Computed values

HSE06 predicts that monoclinic ZrO2 [P21/c] has a theoretical band gap of 5.21 eV. In experiments on it, the band gap is 5.5 eV. r²SCAN+rVV10 gives BaCr2Te4 [Pnma] a theoretical band gap of 0.00 eV. HSE06 gives YScAl2O3N2 [Cmcm] a theoretical band gap of 2.97 eV. r²SCAN gives the strontium yttrium scandium arsenide Sr3YScAs4 [P-43n] a theoretical band gap of 1.66 eV.